DFT results

calcium nickel phosphide Ca2Ni6P5 (#59) by r2SCAN -> incompressibility 106 GPa
copper scandium selenide CuScSe2 (#12) by r2SCAN -> incompressibility 62 GPa
rock salt lutetium monotelluride by r²SCAN+rVV10 -> incompressibility 75 GPa
stannite-type Cu2CdGeTe4 by r²SCAN+rVV10 -> incompressibility 54 GPa
TaCo4Al3 intermetallic (#139) by r2SCAN -> incompressibility 197 GPa
InB3O6 (#5) by r2SCAN -> incompressibility 93 GPa
B20 NiSi (P213) by r2SCAN -> incompressibility 204 GPa; vs measured: bulk modulus = 161 GPa (powder, diamond anvil cell XRD at room temperature)
In2AlN3 (Cmc21) by r2SCAN -> incompressibility 162 GPa
Li3Au3Sn2 (P-4m2) by r2SCAN -> incompressibility 68 GPa
copper gallium aluminum selenide Cu2GaAlSe4 (#82) by r2SCAN -> incompressibility 71 GPa
chalcopyrite magnesium silicon arsenide by r2SCAN -> incompressibility 66 GPa
SrAs2O6 (P-31m) by r2SCAN -> incompressibility 126 GPa
TaTc (Pm-3m) by r2SCAN -> incompressibility 274 GPa
MgCdO2 (R-3m) by r2SCAN -> incompressibility 154 GPa
LaY2Au3 intermetallic (#11) by r2SCAN -> incompressibility 81 GPa
indium gallium aluminum oxide InGaAl2O6 (#15) by r2SCAN -> incompressibility 125 GPa